PBEsol+DMFT gives Co1 Fe4 Ni1 Pd2 (space group I4/mmm) ((001) biaxial strain, ε = -1.2%) a calculated VBM–CBM gap of 0.00 eV.

rMGGAC predicts that Al1 As1 S1 Si1 (space group P3m1) ((0001) biaxial strain, ε = -0.5%) has a calculated VBM–CBM gap of 1.79 eV.

HSE06 gives Mg1 Sc2 Se2 Te2 (space group C2) (fixed MgAl2Se2Te2 cell) a calculated VBM–CBM gap of 2.00 eV.

LDA predicts that scheelite-type CaMoO4 (space group I41/a) (+2% biaxial strain in the (001) plane) has a calculated VBM–CBM gap of 3.35 eV. When unstrained CaMoO4 (tetragonal scheelite, I41/a) is measured, the band gap is 4.5 eV (single crystal, optical absorption).

LDA predicts that Fe1 Rh1 Ta1 Ti1 (space group F-43m) has a calculated VBM–CBM gap of 0.00 eV.

r2SCAN gives As2 Co1 Rh1 (space group P2_1/m) a calculated VBM–CBM gap of 0.00 eV.

HSE06 predicts that Cr2AgS4 (space group Fd-3m) (spins up-up-down-down) has a calculated VBM–CBM gap of 0.00 eV.

HISS gives SrRuTeO6 (space group P312) (-2.25% biaxial strain in the (0001) plane) a calculated VBM–CBM gap of 2.94 eV.

HISS gives As2 Ba1 Cr1 Cu1 (space group I-4m2) (uud spin arrangement) a calculated VBM–CBM gap of 0.00 eV.

HSE06+D3 gives C4H6Cl10Si4 (space group P-1) a calculated VBM–CBM gap of 6.46 eV.

PBEsol predicts that Ag1 Ir2 Ru4 (space group Imm2) (pressure: 4 GPa) has a calculated VBM–CBM gap of 0.00 eV.

HSE06 gives 2H delafossite copper aluminum dioxide ((10-10) biaxial strain, ε = +0.5%) a calculated VBM–CBM gap of 3.42 eV.